CdSnMoO6 (P312, No. 149) by DFT (r2SCAN) => lattice constant a 5.292 Å, lattice constant c 4.753 Å, density 6.093 g/cm³, mean distance to the nearest neighbour 1.989 Å
Ru2NiAl (Fm-3m, No. 225), at a pressure of 2 GPa by DFT-PBEsol => lattice constant a 5.846 Å, density 9.568 g/cm³, mean distance to the nearest neighbour 2.531 Å, shortest distance from Ni to its first shell of neighbours 2.531 Å, longest distance from Ni to its first shell of neighbours 2.531 Å, change in volume -0.794 %
In4AlP5 (I-4) by DFT-PBE => lattice constant a 9.264 Å, lattice constant c 5.864 Å, density 4.231 g/cm³, mean distance to the nearest neighbour 2.480 Å
Cd3ZnTe2Se2 (Amm2), -2.4% uniaxial strain along [001] by DFT (r2SCAN) => lattice constant a 4.438 Å, lattice constant b 8.950 Å, lattice constant c 12.15 Å, density 5.614 g/cm³, mean distance to the nearest neighbour 2.627 Å, shortest distance from Cd to its first shell of neighbours 2.644 Å
laitakarite (Bi4Se3) (R-3m, No. 166) by PBE+D3(BJ) => lattice constant a 4.276 Å, lattice constant c 39.52 Å, density 8.540 g/cm³, mean distance to the nearest neighbour 2.960 Å, shortest distance from Bi to its first shell of neighbours 2.899 Å, longest distance from Bi to its first shell of neighbours 3.416 Å [experiment: a = 4.27, c = 39.97 Å (laitakarite type)]
ZrSi2O6 (C222), at 4 GPa by DFT-PBE => lattice constant a 5.169 Å, lattice constant b 9.782 Å, lattice constant c 5.997 Å, density 2.666 g/cm³, mean distance to the nearest neighbour 1.660 Å, mean distance from the Zr site to its 4 nearest neighbours 1.935 Å
LaLuTaNbO8 (P2, No. 3), (010) biaxial strain, ε = +1% by DFT (r2SCAN) => lattice constant a 5.230 Å, lattice constant b 5.521 Å, lattice constant c 5.425 Å, density 7.630 g/cm³, mean distance to the nearest neighbour 1.992 Å, shortest distance from Nb to its first shell of neighbours 1.864 Å
Na2CO3 (C2/m), +2.4% biaxial strain in the (100) plane by DFT-PBE => lattice constant a 8.828 Å, lattice constant b 5.468 Å, lattice constant c 6.291 Å, density 2.372 g/cm³, mean distance to the nearest neighbour 1.692 Å, shortest distance from Na to its first shell of neighbours 2.351 Å [experiment: Na2CO3 (C2/m): a = 8.92, b = 5.245, c = 6.05 Å (single crystal, 295 K, single-crystal X-ray diffraction, on the paper's own axes); unstrained Na2CO3 (C2/m): density 2.533 g/cm³ (given as specific gravity)]
Pt2CuAl5 (Pm, No. 6) by DFT (r2SCAN) => lattice constant a 4.491 Å, lattice constant b 3.019 Å, lattice constant c 8.824 Å, density 8.376 g/cm³, mean distance to the nearest neighbour 2.559 Å, β of the conventional cell 102.7 °
ferroelectric orthorhombic zirconium dioxide, (100) biaxial strain, ε = -1.2% by DFT-PBE => lattice constant a 5.368 Å, lattice constant b 5.037 Å, lattice constant c 5.067 Å, density 5.974 g/cm³, mean distance to the nearest neighbour 2.065 Å, shortest distance from Zr to its first shell of neighbours 2.034 Å [experiment: ZrO2 (Pca21): a = 5.26, b = 5.068, c = 5.077 Å (diffraction, on the paper's own axes); unstrained ZrO2 (monoclinic, P21/c): density 5.83 g/cm³ (theoretical (fully dense))]
ordered Zr0.75Ti0.25O2 (P-4m2, No. 115), at a pressure of 4 GPa by DFT-PBEsol => lattice constant a 3.519 Å, lattice constant c 10.21 Å, density 5.902 g/cm³, mean distance to the nearest neighbour 2.028 Å, shortest distance from O to its first shell of neighbours 1.984 Å, longest distance from O to its first shell of neighbours 2.048 Å
ZrCrN2 (P4/mmm), +0.75% biaxial strain in the (001) plane by DFT-PBEsol => lattice constant a 3.130 Å, lattice constant c 4.338 Å, density 6.693 g/cm³, mean distance to the nearest neighbour 2.169 Å, shortest distance from N to its first shell of neighbours 2.169 Å, longest distance from N to its first shell of neighbours 2.213 Å
YbReMnSb2 (P3m1, No. 156) by DFT-PBE => lattice constant a 3.974 Å, lattice constant c 8.436 Å, density 9.468 g/cm³, mean distance to the nearest neighbour 2.736 Å, shortest distance from Sb to its first shell of neighbours 2.651 Å, longest distance from Sb to its first shell of neighbours 2.740 Å
HfZrPdPtSi2 (Pmc21, No. 26), (010) biaxial strain, ε = +0.8% by DFT-PBEsol => lattice constant a 3.897 Å, lattice constant b 7.492 Å, lattice constant c 6.604 Å, density 10.81 g/cm³, mean distance to the nearest neighbour 2.561 Å, shortest distance from Pd to its first shell of neighbours 2.459 Å
hcp copper, (0001) biaxial strain, ε = -1% by DFT-PBEsol => lattice constant a 2.489 Å, lattice constant c 4.178 Å, density 9.417 g/cm³, mean distance to the nearest neighbour 2.489 Å, shortest distance from Cu to its first shell of neighbours 2.489 Å, longest distance from Cu to its first shell of neighbours 2.535 Å [experiment: unstrained Cu (fcc, Fm-3m): density 8.9 g/cm³ (298 K)]
Hf3Sn3N8 (R-3m, No. 166), (11-20) biaxial strain, ε = +1% by DFT-PBEsol => lattice constant a 6.433 Å, lattice constant c 15.73 Å, density 8.946 g/cm³, mean distance to the nearest neighbour 2.125 Å, shortest distance from Hf to its first shell of neighbours 2.177 Å, longest distance from Hf to its first shell of neighbours 2.189 Å
Zr2SiPb (Pmn21), -1% uniaxial strain along [010] by DFT-PBEsol => lattice constant a 3.975 Å, lattice constant b 7.330 Å, lattice constant c 5.668 Å, density 8.402 g/cm³, mean distance to the nearest neighbour 2.746 Å, shortest distance from Si to its first shell of neighbours 2.705 Å
MoMn5Ir2 (Amm2, No. 38), (010) biaxial strain, ε = +0.8% by DFT-PBEsol => lattice constant a 4.125 Å, lattice constant b 5.189 Å, lattice constant c 9.068 Å, density 12.92 g/cm³, mean distance to the nearest neighbour 2.474 Å, shortest distance from Mn to its first shell of neighbours 2.435 Å
potassium scandium molybdate (P-3m1, No. 164), at a pressure of 1.5 GPa by DFT-PBEsol => lattice constant a 5.751 Å, lattice constant c 6.970 Å, density 3.361 g/cm³, mean distance to the nearest neighbour 1.867 Å, mean distance from the Sc site to its 6 nearest neighbours 2.070 Å [experiment: KScMo2O8 (P-3m1) at ambient pressure: a = 5.774, c = 7.219 Å (X-ray diffraction), density 3.22 g/cm³ (directly measured density)]
ordered W0.5Mo0.5S2 (R3m, No. 160) by PBE+D3(BJ) => lattice constant a 3.155 Å, lattice constant c 36.07 Å, density 6.539 g/cm³, mean distance to the nearest neighbour 2.403 Å
InGa3Al2As6 (Cm) by DFT-PBE => lattice constant a 21.36 Å, lattice constant b 4.115 Å, lattice constant c 7.125 Å, density 4.654 g/cm³, mean distance to the nearest neighbour 2.494 Å, β of the conventional cell 109.4 °
MnV (Pm-3m, No. 221) by DFT-PBEsol => lattice constant a 2.838 Å, density 7.695 g/cm³, mean distance to the nearest neighbour 2.457 Å [experiment: a = 2.9 Å (diffraction)]
NaMnS2O8 (P321) by PBE+U => lattice constant a 5.224 Å, lattice constant c 6.935 Å
Y2Ni3Si5 (Ibam) by DFT-PBE => lattice constant a 9.587 Å, lattice constant b 11.14 Å, lattice constant c 5.643 Å [experiment: a = 9.565, b = 11.128, c = 5.645 Å (X-ray diffraction, on the paper's own axes)]
AlYO3 (P3m1, No. 156), at a pressure of 10 GPa by DFT-PBEsol => lattice constant a 3.294 Å, lattice constant c 5.741 Å, density 5.045 g/cm³, mean distance to the nearest neighbour 1.975 Å, mean distance from the Al site to its 7 nearest neighbours 2.178 Å [experiment: AlYO3 (Pnma) at ambient pressure: density 5.37 g/cm³ (298 K, Ce-activated)]
Bi5Sb3 (R3m, No. 160), at a pressure of 4.5 GPa by DFT (r2SCAN) => lattice constant a 8.785 Å, lattice constant c 11.27 Å, density 9.323 g/cm³, mean distance to the nearest neighbour 2.974 Å, shortest distance from Sb to its first shell of neighbours 2.968 Å, longest distance from Sb to its first shell of neighbours 2.971 Å
KCoO2 (I-4), +1.5% biaxial strain in the (001) plane by DFT-PBE => lattice constant a 5.851 Å, lattice constant c 7.090 Å, density 3.558 g/cm³, mean distance to the nearest neighbour 2.087 Å, shortest distance from K to its first shell of neighbours 2.814 Å, strain normal to the (001) plane -2.568 % [experiment: unstrained KCoO2 (tetragonal, P4/nmm): density 3.65 g/cm³ (powder, directly measured, not X-ray density)]
GaVO4 (Cmmm) by DFT-PBE => lattice constant a 6.357 Å, lattice constant b 6.704 Å, lattice constant c 2.883 Å, density 4.992 g/cm³, mean distance to the nearest neighbour 1.895 Å
Ni6GeSi5 (Pmm2, No. 25) by DFT-PBEsol => lattice constant a 3.022 Å, lattice constant b 3.265 Å, lattice constant c 14.08 Å, density 6.753 g/cm³, mean distance to the nearest neighbour 2.323 Å, shortest distance from Si to its first shell of neighbours 2.310 Å
WVO4 (P21/c, No. 14) by DFT-PBE => lattice constant a 5.569 Å, lattice constant b 4.734 Å, lattice constant c 5.608 Å, density 7.509 g/cm³, mean distance to the nearest neighbour 1.969 Å, β of the conventional cell 116.6 °
CaMnF4 (I4/mcm) by DFT-PBE => lattice constant a 5.460 Å, lattice constant c 10.81 Å, density 3.526 g/cm³, mean distance to the nearest neighbour 2.135 Å
Ru2PtAg (P3m1, No. 156), (0001) biaxial strain, ε = -1.5% by DFT (r2SCAN) => lattice constant a 2.706 Å, lattice constant c 27.60 Å, density 14.38 g/cm³, mean distance to the nearest neighbour 2.648 Å, shortest distance from Ag to its first shell of neighbours 2.706 Å, longest distance from Ag to its first shell of neighbours 2.929 Å